DFT results

With HSE, we obtain for SrCeO3 (P3m1) (-4.5% biaxial strain in the (0001) plane, other dimensions held) a computed lowest direct bandgap of 3.822 eV.
With GGA-PBEsol, we obtain for YGa3O6 (R3) (-3% biaxial strain in the (0001) plane) a computed lowest direct bandgap of 3.010 eV.
With GGA-PBE, we obtain for CsScBr2Cl (P4/mmm) (+2.25% biaxial strain in the (110) plane, other dimensions held) a D(E) averaged from about 0.2 eV below to about 0.2 eV above EF of 0.591 states/eV per atom.
With HSEsol, we obtain for a freestanding sheet of CuI (-1.5% uniaxial strain in its plane, at right angles to a shortest lattice vector) an ionization energy of 5.7 eV.
Calculations on purple plague (AuAl2) (-0.8% uniaxial strain along [001]) with GGA-PBE (remark: without LO-TO splitting) yield an ω_max(Γ) of 258 1/cm.
With GGA-PBEsol, we obtain for Cu2HfVO4 (P4/mmm) a D(E) averaged from about 0.2 eV below to about 0.2 eV above EF of 0.345 states/eV per atom, a spin polarization near the Fermi level of 35.74 % and a largest on-site spin moment of 2.084 Bohr magnetons.
Calculations on ordered Hf0.5Zr0.5GeO4 (I-4m2) with GGA-PBE yield a hole effective mass (harmonic mean over directions) of 2.397 m_e.
Calculations on B2Al4PAs5 (Cm) with HSE06@PBE yield a computed bandgap energy of 1.0 eV.
Calculations on AlSb (F-43m) with PBE+D3(BJ) yield a computed lowest direct bandgap of 1.618 eV. Experiment gives it a smallest direct gap of 2.3 eV.
Calculations on MnHg2Sn2 (Fmmm) with GGA-PBEsol yield a D(E) averaged from about 0.2 eV below to about 0.2 eV above EF of 0.366 states/eV per atom, a spin polarization near the Fermi level of 51.18 % and a largest on-site spin moment of 1.061 Bohr magnetons.
With HSE06@PBE, we obtain for hexagonal GaN (+2% biaxial strain in the (0001) plane) a computed bandgap energy of 2.9 eV. Measurements on unstrained GaN (P63mc) find a band gap of 3.4 eV (bulk).
Calculations on TiSiC2 (P6_3mc) with PET-OMAD-S (machine-learned potential) yield an elastic stiffness constant C44 of 53.00 GPa.
With GGA-PBEsol, we obtain for BaSn2P2 (I4/mmm) a D(E) averaged from about 0.2 eV below to about 0.2 eV above EF of 0.425 states/eV per atom.
Calculations on BaTiO2 (R3m) with GGA-PBE yield a computed bandgap energy of 0.0 eV.
With HSEsol, we obtain for cubic BaTiO3 (Pm-3m) (+2.25% shear strain between [001] and [110]) a computed lowest direct bandgap of 3.044 eV. In the lab, unstrained BaTiO3 (Pm-3m) shows a band gap of 3.41 eV (thermal gap from high-temperature equilibrium conductivity (above 600 C), conductivity minimum vs PO2).
With GLLB-SC, we obtain for TiO2(B) (C2/m) (+2.4% biaxial strain in the (001) plane) a conduction-band effective mass of 3.43 m_e. As measured, unstrained TiO2 (anatase, I41/amd) has an electron mass of 1 m_e (smallest effective mass, slightly oxygen-deficient).
Calculations on PtCrO2 (C2/m) (+3% uniaxial strain along [001]) with GGA-PBE yield a unit-cell parameter a of 4.934 Å, a unit-cell edge length b of 2.930 Å, a c-axis lattice parameter of 6.541 Å, a crystal density of 10.19 g/cm3, a mean nearest-neighbour (NN) spacing of 2.004 Å and a shortest Cr–X distance (X in the first shell) of 1.985 Å.
Calculations on MnCoGe (P6_3/mmc) (+1% biaxial strain in the (0001) plane) with PET-OMat-S (machine-learned potential) yield a strain energy of 2.694 meV per atom and a half-trace of the in-plane stress tensor (compression negative) of 3.447 GPa.
With GGA-PBE, we obtain for wurtzite InP a V/N of 26 A^3/atom. As measured, InP (F-43m) has a volume of 25.03 Å³/atom (diffraction).
With r²SCAN, we obtain for Fe3SnGe (R3m) (remark: doubtful: it includes the strain energy of another functional's geometry) an enthalpy of formation of 0.0 eV/atom.
Calculations on La6V23C (Fm-3m) with GGA-PBE yield a total magnetic moment per atom of 0.0 Bohr magnetons per atom.
With PET-MAD-S 1.6 (machine-learned potential), we obtain for Si4Ge2CSn (P3m1) (P3m1 order with 8% unlike pairs) a V/N of 20 A^3/atom.
With MACE-MPA-0 (machine-learned potential), we obtain for Ag9CuIn2Sn4 (Cm) a bulk modulus B of 59 GPa.
Calculations on Ba2SrTi3O9 (Cmmm) (+2% biaxial strain in the (001) plane) with rigid-ion Morse (force field) yield a strain energy of 6.516 meV per atom and a half-trace of the in-plane stress tensor (compression negative) of 4.049 GPa.
With DFT-LDA, we obtain for In3Al3PSb5 (P3m1) (on the lattice of Ga3Al3PSb5) a computed bandgap energy of 0.0 eV.
Calculations on Zr3HfO8 (P-4m2) (+2.25% biaxial strain in the (001) plane, other dimensions held) with HSE06@PBE yield a computed bandgap energy of 5.8 eV.
Calculations on ordered In0.25Ga0.25Al0.5P (P3m1) (+3% biaxial strain in the (0001) plane) with GFN1-xTB (tight binding) yield a V/N of 24 A^3/atom.
Calculations on rock-salt YTe (Fm-3m) with GGA-PBE yield a V/N of 29 A^3/atom. As measured, it has a volume of 28.30 Å³/atom (diffraction).
With GGA-PBEsol, we obtain for LiAgSe (P4/nmm) (on the lattice of LiAgS) (remark: doubtful) a D(E) averaged from about 0.4 eV below to about 0.4 eV above EF of 0.074 states/eV per atom.
Calculations on LaTi3Si4 (Pm) with r²SCAN yield a V/N of 18 A^3/atom.
Calculations on Rb4CoGe2O7 (P-1) with r²SCAN yield a total magnetic moment per atom of 0.2 Bohr magnetons per atom.
With SevenNet-l3i5 (machine-learned potential), we obtain for SbBN2 (P-6m2) (remark: doubtful: it includes the strain energy of another functional's geometry) an enthalpy of formation of 1.6 eV/atom.